Calculated properties

## Al₂₄Ga₇FeN₃₂ (space group Cm)
r2SCAN results
heat of formation: -1.36 eV per atom

## Ga₁₃Nb₅ (space group Cmmm)
r2SCAN results
volume per atom: 15.9 A^3/atom
measured: volume = 15.99 Å³/atom (diffraction)